DFT results

| Crystal | Space group | System | measured | Functional | Remark | Result |
|---|---|---|---|---|---|---|
| InGa2AsSb2 | Imm2, #44 | Si at the As position, dopant: Si, 11.1% | - | DFT-HSE06 | - | calculated maximum gap around the Fermi energy 0.641 eV; calculated energy separation between the highest filled and lowest empty states 0.000 eV |
| MgCd7Se4Te4 | P3m1 | far pair | - | DFT-HSE06 | - | calculated maximum gap around the Fermi energy 1.194 eV; calculated energy separation between the highest filled and lowest empty states 1.194 eV |
| Cu2CdSiS2Te2 | C2 | - | - | DFT-HSE06 | - | calculated maximum gap around the Fermi energy 1.640 eV; calculated energy separation between the highest filled and lowest empty states 1.640 eV |
| In2S3 | Cm | neutral H interstitial, 35-atom cell | undoped In2S3 (β, I41/amd): band gap = 2.0 eV (direct) | r²SCAN+D4 | - | calculated maximum gap around the Fermi energy 1.323 eV; calculated energy separation between the highest filled and lowest empty states 0.000 eV |
| TaNO | I4_1md, #109 | neutral missing O atom, 30-site supercell | undoped TaNO (P21/c): band gap = 2.5 eV (approximate value) | HSE12s | - | calculated maximum gap around the Fermi energy 2.046 eV; calculated energy separation between the highest filled and lowest empty states 0.745 eV |
| ordered In0.125Ga0.875As0.375Sb0.625 | Pm, #6 | P at the Sb position (site 5 of 5), 1-in-10 replacement | - | DFT-HSE06 | - | calculated maximum gap around the Fermi energy 0.282 eV; calculated energy separation between the highest filled and lowest empty states 0.282 eV |
| Sr2SnO4 | Cmce, #64 | Ir at the Sn position, 1-in-4 replacement | undoped Sr2SnO4 (Cmce): optical gap = 4.6 eV (roughly, at an unstated temperature, by optical absorption) | DFT-HSE06 | - | calculated maximum gap around the Fermi energy 1.618 eV; calculated energy separation between the highest filled and lowest empty states 1.618 eV; net spin magnetic moment per cell 1 Bohr magnetons; maximum spin magnetic moment on a single atom 0.584 Bohr magnetons |
| ZnN6 | P1, #1 | P at the N position (site 5 of 8), 1-in-24 replacement | - | HISS | - | calculated maximum gap around the Fermi energy 3.797 eV; calculated energy separation between the highest filled and lowest empty states 3.797 eV |
| ordered Mg0.75Cd0.25S | P-43m, #215 | Ga at the Cd position, 1-in-8 replacement | - | DFT-HSE06 | - | calculated maximum gap around the Fermi energy 2.924 eV; maximum spin magnetic moment on a single atom 0.251 Bohr magnetons |
| cubic BaZrO3 | Pm-3m, #221 | P at the O position, 1-in-24 replacement | undoped BaZrO3 (cubic perovskite, Pm-3m): band gap = 4.76 eV (UV-visible transmittance) | BEEF-vdW | - | calculated maximum gap around the Fermi energy 1.387 eV; calculated energy separation between the highest filled and lowest empty states 0.352 eV |
| CaY2Se4 | P2/m, #10 | P at the Se position (5-fold site), 1-in-16 replacement | - | DFT (LDA) | doubtful: the moment doesn't fit the electron count, so bands are partly filled on this k-mesh | calculated maximum gap around the Fermi energy 0.949 eV; calculated energy separation between the highest filled and lowest empty states 0.000 eV |
| B3 BeS | - | Bi at the Be position, dopant: Bi, 6.25% | undoped BeS (F-43m): band gap = 5.5 eV | DFT-HSE06 | - | calculated maximum gap around the Fermi energy 2.383 eV; calculated energy separation between the highest filled and lowest empty states 0.000 eV |
| LiInS2 | Pna21 | - | band gap = 3.57 eV (orthorhombic wurtzite-type (beta-NaFeO2 type), single crystal, 300 K, optical absorption edge) | optB88-vdW | - | calculated maximum gap around the Fermi energy 2.215 eV; calculated energy separation between the highest filled and lowest empty states 2.215 eV |
| Na2CdSnCl6 | R3, #146 | neutral missing Na atom (site 2 of 2), 40-site supercell | - | DFT-PBEsol | - | calculated maximum gap around the Fermi energy 2.304 eV; calculated energy separation between the highest filled and lowest empty states 0.000 eV |
| SrY2Te4 | Cmcm, #63 | Bi at the Te position (next to 4 Y), 1-in-16 replacement | - | CAM-B3LYP | doubtful: a hybrid seldom loses a moment, so this one has probably kept a false state from its start | calculated maximum gap around the Fermi energy 1.270 eV; calculated energy separation between the highest filled and lowest empty states 0.000 eV; net spin magnetic moment per cell 0.000 Bohr magnetons; maximum spin magnetic moment on a single atom 0.000 Bohr magnetons |
| ScBiSb2Se6 | - | neutral missing Se atom (site 6 of 6) in a sheet, 20-site supercell | - | HSEsol | - | calculated maximum gap around the Fermi energy 0.960 eV; calculated energy separation between the highest filled and lowest empty states 0.960 eV |
| BiVO4 | Pnna, #52 | W at the vanadium position, 1-in-8 replacement | - | PBEsol+U | - | calculated maximum gap around the Fermi energy 1.391 eV; calculated energy separation between the highest filled and lowest empty states 0.387 eV |
| Al2CS | P-4m2, #115 | In at the Al position, 1-in-16 replacement | - | DFT-HSE06 | - | calculated maximum gap around the Fermi energy 1.222 eV; calculated energy separation between the highest filled and lowest empty states 1.222 eV |
| Ga4Al3As6Sb | Cm, #8 | - | - | PBE0-1/3 | - | calculated maximum gap around the Fermi energy 1.965 eV; calculated energy separation between the highest filled and lowest empty states 1.965 eV |
| ordered Hf0.75Ti0.25S0.75Se1.25 | - | 2D form | - | DFT-HSE06 | - | calculated maximum gap around the Fermi energy 1.018 eV; calculated energy separation between the highest filled and lowest empty states 1.018 eV |
| ordered Rb1.5Na0.5WO4 | P-3m1, #164 | Se at the O position (2-fold site), 1-in-24 replacement | - | DFT-r2SCAN | - | calculated maximum gap around the Fermi energy 4.123 eV; calculated energy separation between the highest filled and lowest empty states 4.123 eV |
| Zn2NBr | Pna2_1, #33 | - | band gap = 3.28 eV | DFT (LDA) | - | calculated maximum gap around the Fermi energy 2.059 eV; calculated energy separation between the highest filled and lowest empty states 2.059 eV |
| Mg3Zn4O7 | C2/m, #12 | neutral missing Zn atom (site 2 of 2), 28-site supercell | - | DFT-HSE06 | doubtful: the run may have ended in a false, metastable or unconverged electronic or spin state | calculated maximum gap around the Fermi energy 3.438 eV; calculated energy separation between the highest filled and lowest empty states 0.000 eV; maximum spin magnetic moment on a single atom 0.383 Bohr magnetons |
| CsAgO | I4/mmm, #139 | neutral O interstitial, 36-site supercell | - | DD-PBE0 | doubtful | calculated maximum gap around the Fermi energy 2.339 eV |